We ran DFT-PBEsol on ScInN2 [P4/nmm] and found that its theoretical smallest direct gap is 0.521 eV. When YScIn2N4 [R-3m] is calculated with PET-OMAD-S (machine-learned potential) (remark: without LO-TO splitting), the highest zone-center phonon is 571 cm⁻¹. We ran DFT-HSE06 on rock salt MgSe [No. 225] (under 3 GPa) and found that its theoretical smallest direct gap is 3.940 eV. In experiments on MgSe (zinc blende, F-43m) at ambient pressure, the band gap is 4.05 eV (300 K). When β-tin Si [No. 141] is calculated with DFT-PBEsol, the bulk modulus is 116 GPa. Experiment gives Si (diamond, Fd-3m) a bulk modulus of 97.88 GPa. When AlB2-type HfB₂ (under 5 GPa) is calculated with DFT-PBE, the volume is 10 Å³ per atom. When HfB2 (P6/mmm) at ambient pressure is measured, the volume is 9.90 Å³/atom (diffraction). We ran DFT-r2SCAN on Ta3Ru2Al [P4/mmm] and found that its bulk modulus is 202 GPa. We ran EAM (force field) on Ti₂CuAl [No. 123] and found that its bulk modulus is 87 GPa. When ZnO (-2.25% (0001) biaxial strain) is calculated with DFT (LDA), the volume is 11 Å³ per atom. In the lab, unstrained ZnO (P63mc) shows a volume of 11.90 Å³/atom (293 K, diffraction). We ran DFT-PBEsol on Ca₂ZnN₂ [No. 139] (-0.8% (001) biaxial strain) and found that its theoretical smallest direct gap is 0.977 eV. Experiment gives unstrained Ca2ZnN2 (crystalline Ca2ZnN2, I4/mmm) a smallest direct gap of 1.9 eV (powder). When Hf3ZrC4 [Pm-3m] is calculated with DFT-r2SCAN (remark: doubtful: it includes the strain energy of another functional's geometry), the formation energy is -1.1 eV per atom. We ran DFT-PBEsol on delafossite CuInO2 [R-3m] (at 3 GPa) and found that its volume is 13 Å³ per atom. Experimentally, CuInO2 (R-3m) at ambient pressure has a volume of 13.60 Å³/atom (diffraction). When LT-TiPtGe is calculated with DFT (LDA), the theoretical smallest direct gap is 1.783 eV. When diamond (C) (-1% (001) biaxial strain) is calculated with DFT-PBE, the energy relative to the unstrained cell is 4.260 meV/atom and the mean in-plane stress, positive in tension is -11.91 GPa. We ran MACE-MPA-0 (machine-learned potential) on Ta₂TiC₃ [No. 139] and found that its volume is 11 Å³ per atom. When Ru₂RhAl₃ [No. 164] is calculated with DFT-PBEsol, the transverse speed of sound in a polycrystal is 3.876 km/s and the elastic Debye temperature is 543.9 K. We ran DFT-r2SCAN on NbWSi₄ [No. 123] (with the lattice vectors of VWSi₄) and found that its density of states within about 0.2 eV of the Fermi level is 0.203 states/eV per atom, its Drude plasma energy (mean over directions) is 3.981 eV, its Drude plasma energy (in the basal plane) is 4.521 eV, its resistivity times mean free path, ρλ (mean over directions) is 21.24 10⁻¹⁶ Ω m², its resistivity times mean free path, ρλ (in the basal plane) is 16.74 10⁻¹⁶ Ω m² and its resistivity times mean free path, ρλ (along c) is 46.01 10⁻¹⁶ Ω m².